compound; symmetry; system; theory; remark; highest phonon wavenumber at q = 0 (without LO–TO splitting) [1/cm]; observed
SrAuCuGe2; No. 119; +2.25% (001) biaxial strain; HSE12; without LO-TO splitting; 224; -
PbCu2O3; Cmmm; -; DFT (LDA); without LO-TO splitting; 607; -
In2Al5As4Sb3; No. 160; in the Ga2Al5As4Sb3 lattice; MACE-MPA-0 (machine-learned potential); without LO-TO splitting; 371; -
rutile SnO2; P42/mnm; +1.2% biaxial strain in the (110) plane; DFT (r2SCAN); without LO-TO splitting; 744; unstrained SnO2 (rutile, P42/mnm): highest zone-centre phonon 779.5 cm⁻¹ (powder, 80 K, Raman spectroscopy)
TaMo3; No. 225; -; hybrid DFT (HSE06); without LO-TO splitting; 245; -
ordered Cs0.5Na0.5Br; No. 166; under 3 GPa; DFT (r2SCAN); without LO-TO splitting; 182; -
Al4PAsSb2; R3m; -; DFT (r2SCAN); without LO-TO splitting; 424; -
YPdP; No. 194; +3% (0001) biaxial strain; DFT (PBEsol); without LO-TO splitting; 276; -
SnGe6Si; I-4; +1% biaxial strain in the (001) plane; DFT (r2SCAN); without LO-TO splitting; 366; -
CdZn3S2Se2; No. 38; in the MgZn3S2Se2 lattice; DFT (PBEsol); without LO-TO splitting; 311; -
FrOsF6; R-3m; +2% biaxial strain in the (10-10) plane; hybrid DFT (HSE06); without LO-TO splitting; 691; -
MgBeZn2Te4; No. 156; -; SevenNet-0 (machine-learned potential); without LO-TO splitting; 415; -